Q: What does r²SCAN+SOC give for Ni₂Si (dinickel silicide) (P4/nmm)?
A: The average volume per atom is 11.2 Å3/atom.
As measured, Ni2Si (P63/mmc) has a volume of 10.51 Å³/atom (diffraction).

Q: What does HSE06 give for Ti₂VAg (P4₂/mmc)?
A: The average volume per atom is 15.7 Å3/atom.